Q: What does r2SCAN give for VO (space group C2/m)?
A: The ρ is 5.41 g/cm3, the energy relative to competing phases is 32 meV per atom, the E_coh is 5.99 eV per atom and the N(EF) is 0.39 per eV per atom.
As measured, VO (Fm-3m) has a cohesive energy of 1195 kJ/mol (heats of formation). As measured, VO (rock-salt, Fm-3m) has a density of 5.6 g/cm³ (stoichiometric VO1.00 with many lattice vacancies, pycnometry).

Task: estimate the r2SCAN result for zinc blende GeC.
Answer: ρ 5.90 g/cm3 and E_coh 5.38 eV per atom

Task: estimate the r2SCAN result for Ag₂CsTe₂ (space group #139).
Answer: atomic volume 32.9 A^3/atom

Task: estimate the r2SCAN result for sodalite-type Al₆Ca₄O₁₂S (space group #217).
Answer: bulk modulus B 95 GPa

Task: estimate the r2SCAN+rVV10, without spin-orbit coupling, over all directions result for Sn₂MgAg₂Cl₈ (space group #34).
Answer: average electron effective mass 0.97 m_e

Task: estimate the PBEsol result for Co₂₁Ge₂C₆ (space group #225).
Answer: ΔEf -0.03 eV per atom

Q: What does HSE06 give for PbAl₇Ga₇BeAs₁₆ (space group #5)?
A: The ΔEf is -0.46 eV per atom.

Q: What does PBEsol give for Ni3SeS (space group R3)?
A: The bulk modulus B is 136 GPa.

Task: estimate the the study of a defect (r2SCAN, against HSE06's band edges, with one trapped carrier's self-interaction removed) result for P_S in Be₂CdMgS₄ (space group #4).
Answer: defect formation energy for a midgap Fermi level, minimized over the allowed atomic chemical potentials 0.88 eV

Task: estimate the r2SCAN+rVV10 result for BiSnNi₃ (space group #62).
Answer: bulk modulus B 134 GPa

Task: estimate the r2SCAN result for Fe₇MoAs₁₆(100) surface (space group #10).
Answer: surface energy per unit area 1.14 J/m²

Task: estimate the HSE06+D3 result for Cs2Pt (space group P63/mmc).
Answer: atomic volume 41.5 A^3/atom

Q: What does r2SCAN+rVV10 give for Mg₄KTe₄I (space group #198)?
A: The ρ is 3.74 g/cm3, the energy relative to competing phases is 84 meV per atom and the E_coh is 3.04 eV per atom.

Q: What does r2SCAN give for Pt₈Ge(100) surface (space group #139)?
A: The work function Φ is 5.28 eV.

Task: estimate the r2SCAN+rVV10, for its lowest face result for CsNb16Si4Te16 (space group P4/m).
Answer: E_surf 0.13 J/m² and WF 4.13 eV

Q: What does r2SCAN+U ΔSCF, scaled to measurement give for MgCaS₂ (space group #166)?
A: The estimated energy of the first Ce³⁺ 4f–5d absorption band is 2.69 eV.

Task: estimate the r2SCAN result for GaIrYb (space group #62).
Answer: bulk modulus B 120 GPa

Task: estimate the r2SCAN+rVV10 result for TiZr₃Ba₄O₁₂ (space group #229).
Answer: atomic volume 14.2 A^3/atom

Task: estimate the r2SCAN result for TiHfSr₂O₆(001) surface (space group #7).
Answer: surface energy per unit area 1.45 J/m²

Q: What does RPBE give for PdRuFe₇V(001) surface (space group #99) (slab: large)?
A: The DFT-RPBE adsorption energy E_ads of N is -0.16 eV, the DFT-RPBE adsorption energy E_ads of O is 0.41 eV and the difference in energy of adsorption (N minus O) at the GGA-RPBE level is -0.56 eV.

Task: estimate the r2SCAN result for La₃BC₂O(201) surface (space group #63).
Answer: work function Φ 1.99 eV

Task: estimate the HSE06 result for CaGaTaO5 (space group C2/c).
Answer: electronic dielectric constant 3.64, wavenumber of the lowest optical phonon at the Γ point 60 cm^-1 and highest zone-centre phonon wavenumber with the longitudinal-optical (LO) correction 921 cm^-1

Q: What does r2SCAN give for HfTaC2 (space group P63/mmc)?
A: The shear elastic modulus is 145 GPa and the Young modulus is 374 GPa.
As measured, HfTaC2 (alloy, Fm-3m) has a Young's modulus of 559.3 GPa.

Q: What does RPBE give for Ga₁₂Ba₃₂O(001) surface (space group #2)?
A: The ΔE_ads of undissociated N₂ at the RPBE level is -1.01 eV.

Q: What does r2SCAN+U+rVV10 give for Cu₂B₂O₅ (space group #2)?
A: The largest atomic magnetic moment is 0.74 μB, the Js is 0.00 T and the min(E_non-FM) − EFM is -12 meV per magnetic atom.

Q: What does r2SCAN+D4 give for Bi₃Pt₂Li₇ (space group #164)?
A: The shear elastic modulus is 20 GPa and the Young modulus is 53 GPa.

Q: What does r2SCAN give for Sn₃Mg₂Ba₃(010) surface (space group #63)?
A: The surface energy per unit area is 0.28 J/m².

Q: What does r2SCAN give for AlNi₂Si(210) surface (space group #4) (without spin polarization)?
A: The surface energy per unit area is 1.59 J/m².

Q: What does r2SCAN give for Mn2Ge (space group P63/mmc)?
A: The atomic volume is 14.4 A^3/atom.

Task: estimate the r2SCAN, from the Fermi surface result for Ir₂Ru₆V (space group #63).
Answer: average plasma frequency 4.10 eV

Task: estimate the HSE06 result for SrTi₄As₆O₂₄ (space group #148).
Answer: calculated lowest direct bandgap 4.91 eV

Q: What does PBEsol give for Os₂Re₆HfScHo₂ (space group #156)?
A: The ρ is 16.45 g/cm3, the energy relative to competing phases is 27 meV per atom and the N(EF) is 0.87 per eV per atom.